{"formula": "BaSr2RhIn", "sg": "P4/mmm", "xc": "r2SCAN", "volume [Å³/atom]": 35.9}
{"formula": "intermetallic Pt₂FeGa", "sg": "No. 123", "xc": "r2SCAN", "volume [Å³/atom]": 14.3}
{"formula": "hafnium zirconium rhodium antimonide (HfZrRh₂Sb₂)", "sg": "No. 6", "xc": "r2SCAN", "volume [Å³/atom]": 20.6}
{"formula": "Sr4GaP", "sg": "Cmmm", "xc": "r2SCAN", "volume [Å³/atom]": 42.2}
{"formula": "intermetallic Zr₁₁Co₄Zn₉", "sg": "No. 65", "xc": "r2SCAN", "volume [Å³/atom]": 17.4}
{"formula": "sodium holmium scandium telluride (Na₃Ho₂ScTe₆)", "sg": "No. 12", "xc": "r2SCAN+rVV10", "volume [Å³/atom]": 29.9}
{"formula": "CsNa2BSe3", "sg": "Pmmn", "xc": "r2SCAN+rVV10", "volume [Å³/atom]": 28.1}
{"formula": "C₇H₁₁LaN₁₀O₆", "sg": "No. 24", "xc": "r2SCAN+rVV10", "volume [Å³/atom]": 10.4}
{"formula": "intermetallic Ga₂Sn", "sg": "No. 139", "xc": "r2SCAN", "volume [Å³/atom]": 21.2}
{"formula": "strontium tin sulfide (Sr₂SnS₄)", "sg": "No. 65", "xc": "r2SCAN+rVV10", "volume [Å³/atom]": 28.7, "expt.": "Sr2SnS4 (Ama2): volume 26.61 Å³/atom (diffraction)"}
{"formula": "intermetallic Mg₃NiPt₂In₃", "sg": "No. 189", "xc": "r2SCAN", "volume [Å³/atom]": 17.9}
{"formula": "C₁₄H₁₈Cl₂N₆O₆Pd", "sg": "No. 2", "xc": "r2SCAN+rVV10", "volume [Å³/atom]": 10.1, "expt.": "volume 10.84 Å³/atom (233 K, diffraction)"}